| Formula | Symmetry | Theory | Remark | Result | measured |
|---|---|---|---|---|---|
| calcium tantalum oxynitride | No. 26 | r²SCAN+D3 | - | lattice parameter along the a axis 7.767 Å; cell length b 5.539 Å; length of lattice vector c 5.646 Å | - |
| iridium | - | DFT-LDA | - | lattice parameter along the a axis 3.811 Å | a = 3.84 Å (fcc, 298 K) |
| GaCl3 | C2/m | BLYP | it relaxed far from the starting structure | lattice parameter along the a axis 18.972 Å; cell length b 12.711 Å; length of lattice vector c 11.609 Å; crystallographic angle β 131.49 deg | - |
| grossite calcium dialuminate | - | DFT-LDA | - | lattice parameter along the a axis 12.766 Å; cell length b 8.815 Å; length of lattice vector c 5.383 Å; crystallographic angle β 107.30 deg | a = 12.894, b = 8.89, c = 5.449 Å (powder, X-ray diffraction, on the paper's own axes) |
| TaPbSe2 | No. 187 | DFT (PBE) | - | lattice parameter along the a axis 3.481 Å; length of lattice vector c 9.504 Å | a = 3.447, c = 9.353 Å (295 K, powder X-ray diffraction) |
| NbCsB2O6 | No. 31 | r2SCAN meta-GGA | - | lattice parameter along the a axis 7.582 Å; cell length b 3.995 Å; length of lattice vector c 9.770 Å | a = 7.527, b = 3.988, c = 9.717 Å (diffraction, on the paper's own axes) |
| rock-salt silver fluoride | - | HSE06+D3 | - | lattice parameter along the a axis 4.926 Å | a = 4.93 Å (NaCl type) |
| NaCl-type holmium nitride | - | DFT-LDA | - | lattice parameter along the a axis 4.778 Å | a = 4.87 Å |
| c-zirconium(IV) nitride | No. 220 | vdW-DF-cx | - | lattice parameter along the a axis 6.722 Å | a = 6.74 Å (powder) |
| skutterudite CoAs3 | Im-3 | r²SCAN-L | - | lattice parameter along the a axis 8.256 Å | a = 8.206 Å (skutterudite, 298 K) |
| half-Heusler BiPtLu | No. 216 | B3LYP | - | lattice parameter along the a axis 6.724 Å | a = 6.578 Å (single crystal, X-ray diffraction) |
| potassium tetrasilicate | No. 176 | B3LYP | - | lattice parameter along the a axis 6.690 Å; length of lattice vector c 9.578 Å | a = 6.612, c = 9.51 Å (high-pressure phase K2SiSi3O9) |
| MgCs2Ge3Se8 | No. 19 | revPBE+D3 | - | lattice parameter along the a axis 7.638 Å; cell length b 12.400 Å; length of lattice vector c 17.731 Å | a = 7.663, b = 12.724, c = 17.772 Å (293 K, diffraction, on the paper's own axes) |
| Cs2Ag2TiS4 | P42/mcm | AM05 | - | lattice parameter along the a axis 5.976 Å; length of lattice vector c 13.822 Å | a = 6.024, c = 13.566 Å (153 K, X-ray diffraction) |
| osmium ditelluride | No. 205 | revPBE+D3 | - | lattice parameter along the a axis 6.376 Å | a = 6.38 Å (C2 (pyrite type), diffraction) |
| bowieite (rhodium(III) sulfide) | - | rev-vdW-DF2 | - | lattice parameter along the a axis 8.504 Å; cell length b 6.015 Å; length of lattice vector c 6.159 Å | a = 8.462, b = 5.985, c = 6.138 Å (diffraction, on the paper's own axes) |
| Cd6Yb | No. 197 | HSE06+D3 | - | lattice parameter along the a axis 15.394 Å | a = 15.638 Å (diffraction) |
| spinel zinc gallate | No. 227 | r²SCAN+rVV10 | - | lattice parameter along the a axis 8.307 Å | a = 8.334 Å (spinel, single crystal) |
| zircon-type lutetium orthovanadate | No. 141 | r²SCAN0 | - | lattice parameter along the a axis 6.990 Å; length of lattice vector c 6.190 Å | a = 7, c = 6.21 Å (ZrSiO4 type) |
| cubic BaF2 | Fm-3m | revPBE+D3 | - | lattice parameter along the a axis 6.255 Å | a = 6.2 Å (cubic, 300 K) |
| spinel zinc chromite | - | r2SCAN meta-GGA | - | lattice parameter along the a axis 8.323 Å | a = 8.313 Å (spinel) |
| Bi2Hg3S2Cl8 | C2/m | vdW-DF3-opt2 | - | lattice parameter along the a axis 13.046 Å; cell length b 7.428 Å; length of lattice vector c 9.298 Å; crystallographic angle β 117.40 deg | a = 12.938, b = 7.383, c = 9.261 Å (on the paper's own axes) |
| AuCdCsS2 | No. 67 | DFT (PBE) | - | lattice parameter along the a axis 6.847 Å; cell length b 14.193 Å; length of lattice vector c 6.217 Å | a = 6.583, b = 14.055, c = 6.037 Å (diffraction, on the paper's own axes) |
| Ni12LaB6 | No. 36 | optB86b-vdW | - | lattice parameter along the a axis 9.569 Å; cell length b 7.377 Å; length of lattice vector c 11.036 Å | a = 9.598, b = 7.414, c = 11.075 Å (diffraction, on the paper's own axes) |